{"compound": "NaInI4", "space_group": "P2/c", "method": "r²SCAN+rVV10", "magnetic moment [μB/atom]": 0.00}
{"compound": "PdZrF6", "space_group": "R-3", "method": "DFT-r2SCAN", "largest atomic moment [μB]": 1.47, "magnetisation [T]": 0.00, "lead of parallel spins over the best other order [meV per magnetic atom]": -6}
{"compound": "cubic Pd₂ZrIn", "space_group": "Fm-3m", "method": "DFT-PBE", "shear modulus [GPa]": 33, "Young's modulus [GPa]": 91}
{"compound": "tetragonal Pb₃SnTe₄", "space_group": "P4/mmm", "method": "DFT-r2SCAN", "volume [Å³/atom]": 34.3}
{"compound": "tetragonal K₂ReBr₂Cl₄", "space_group": "I4/m", "method": "r²SCAN+rVV10", "volume [Å³/atom]": 27.2}
{"compound": "LiZr2P2N", "space_group": "P-3m1", "method": "DFT-r2SCAN", "density [g/cm³]": 4.54, "energy above competing phases [meV/atom]": 279, "cohesive energy [eV/atom]": 5.22, "states at Fermi level [per eV per atom]": 0.28}
{"compound": "La2TeI4", "space_group": "C2/m", "method": "r²SCAN+rVV10", "formation energy [eV/atom]": -1.77}
{"compound": "rhombohedral Ag₂MnO₂", "space_group": "R-3m", "method": "DFT-r2SCAN", "calculated band gap [eV]": 0.00}
{"compound": "cubic Os₂HfAl", "space_group": "Fm-3m", "method": "DFT-r2SCAN", "magnetic moment [μB/atom]": 0.00}
{"compound": "KNb3Te6", "space_group": "P-62m", "method": "r²SCAN+rVV10", "formation energy [eV/atom]": -0.67}
{"compound": "monoclinic PTeO₃F₃", "space_group": "Cc", "method": "DD-r²SCANH with spin-orbit coupling", "calculated band gap [eV]": 8.78}
{"compound": "rhombohedral Hg₂HfI₆", "space_group": "R-3", "method": "vdW-DF3-opt2", "density [g/cm³]": 6.65, "energy above competing phases [meV/atom]": 33}
{"compound": "monoclinic Pm₄Lu₂O₉", "space_group": "C2/m", "method": "DFT-r2SCAN", "remark": "4f moments left out", "magnetic moment [μB/atom]": 0.00}
{"compound": "Na2W4O13", "space_group": "Fmm2", "method": "r²SCAN+U", "formation energy [eV/atom]": -2.19, "measured": "Na2W4O13 (P-1): formation enthalpy -4146 kJ/mol"}
{"compound": "BaLuF5", "space_group": "I4/mcm", "method": "DFT-HSE06", "calculated band gap [eV]": 8.67}
{"compound": "BaCd(CO3)2", "space_group": "R-3c", "method": "DFT-r2SCAN", "electronic permittivity by r2SCAN": 2.83}
{"compound": "MgZnTe2", "space_group": "Pna21", "method": "DFT-HSE06", "calculated least direct gap [eV]": 2.84}
{"compound": "cubic Cs₂InCrCl₆", "space_group": "Fm-3m", "method": "r²SCAN+U+rVV10", "formation energy [eV/atom]": -1.74}
{"compound": "cubic NaTl₂RhF₆", "space_group": "Fm-3m", "method": "DFT-HSE06", "calculated band gap [eV]": 3.99}
{"compound": "KLiMoO4", "space_group": "Cc", "method": "DFT-r2SCAN", "formation energy [eV/atom]": -2.31}
{"compound": "orthorhombic NaBr·H₂O", "space_group": "Pmma", "method": "r²SCAN+rVV10", "shear modulus [GPa]": 9, "Young's modulus [GPa]": 25}
{"compound": "CaPb6Ti7O21", "space_group": "P4mm", "method": "r²SCAN+rVV10", "shear modulus [GPa]": 55, "Young's modulus [GPa]": 140}
{"compound": "cubic AgPd₃S₄", "space_group": "Pm-3n", "method": "DFT-r2SCAN", "density [g/cm³]": 6.42, "cohesive energy [eV/atom]": 3.63, "states at Fermi level [per eV per atom]": 0.57}
{"compound": "BiPO4", "space_group": "P21/m", "method": "DFT-HSE06", "calculated band gap [eV]": 5.39, "measured": "optical gap 4.2 eV (from a Tauc plot for an indirect gap, at an unstated temperature, by diffuse reflectance, on a powder)"}
{"compound": "high-temperature barium metasilicate", "method": "DFT-HSE06", "calculated band gap [eV]": 6.35}
{"compound": "monoclinic wolframite scandium niobate", "method": "r²SCANh", "volume [Å³/atom]": 11.6}
{"compound": "SrIF", "space_group": "P4/nmm", "method": "rev-vdW-DF2", "volume [Å³/atom]": 26.5}
{"compound": "tetragonal CaFe₂B₂", "space_group": "I4/mmm", "method": "DFT-r2SCAN", "calculated band gap [eV]": 0.00}
{"compound": "hexagonal Zr₂Ta₂B₁₅", "space_group": "P-6m2", "method": "DFT-r2SCAN", "density [g/cm³]": 7.10, "energy above competing phases [meV/atom]": 141, "cohesive energy [eV/atom]": 6.75, "states at Fermi level [per eV per atom]": 0.16}
{"compound": "LiNb2N4", "space_group": "Pmm2", "method": "DFT-r2SCAN", "density [g/cm³]": 4.43, "cohesive energy [eV/atom]": 5.53, "states at Fermi level [per eV per atom]": 0.145}
{"compound": "orthorhombic Cs₂AgNbSe₄", "space_group": "Fddd", "method": "DFT-HSE06", "calculated band gap [eV]": 2.29}
{"compound": "tetragonal LiV₂F₆", "space_group": "P4₂/mnm", "method": "r²SCANh", "calculated band gap [eV]": 0.00}